compound  space group  case  method  result  experiment
tetragonal BeGaAlSe₄  I4̄  -  r²SCAN  theoretical lowest direct band-gap energy E_dir 2.338 eV  -
trigonal LiGeP  P3m1  -  HSE06  theoretical lowest direct band-gap energy E_dir 2.358 eV  -
monoclinic K₂Cd₂SSe₂  C2/m  -  RS-DDH  theoretical lowest direct band-gap energy E_dir 2.842 eV  -
monoclinic FePTe  P2₁/c  -  PBE0  theoretical lowest direct band-gap energy E_dir 2.720 eV  -
Pb2Ag2SeTeF2  P4mm  -  optB88-vdW  theoretical lowest direct band-gap energy E_dir 1.271 eV  -
tetragonal LiBGeO₄  I4̄  at the lattice parameters of LiBSiO₄  HSE06  theoretical lowest direct band-gap energy E_dir 7.357 eV  -
tetragonal Ag₂GaBS₄  I4̄  -  evGW0@PBEsol  theoretical lowest direct band-gap energy E_dir 2.778 eV  -
γ-GaSe  -  strained +4.5% in shear between [112̄0] and [11̄00]  GW (G0W0 from r2SCAN)  theoretical lowest direct band-gap energy E_dir 2.259 eV  unstrained GaSe (R3m): band gap = 2.1 eV (Photoluminescence)
Ag4Au2TaNbS8  P-4m2  -3% biaxial strain in the (001) plane  WC  theoretical lowest direct band-gap energy E_dir 1.476 eV  -
monoclinic VOCl₂Br  C2/m  at the lattice parameters of TaOCl₂Br  GW (G0W0 from r2SCAN)  theoretical lowest direct band-gap energy E_dir 2.404 eV  -
rhombohedral In₂Al₂PAs₃  R3m  strained +3.38% in shear between [11̄00] and [112̄0]  HISS  theoretical lowest direct band-gap energy E_dir 1.857 eV; ΔE vs. the undeformed cell 3.943 meV per atom; shearing stress (τ) 1.523 GPa  -
cubic ordered Cd₀.₇₅Zn₀.₂₅Se  P4̄3m  -  PBEsol+D3(BJ)  theoretical lowest direct band-gap energy E_dir 0.701 eV  -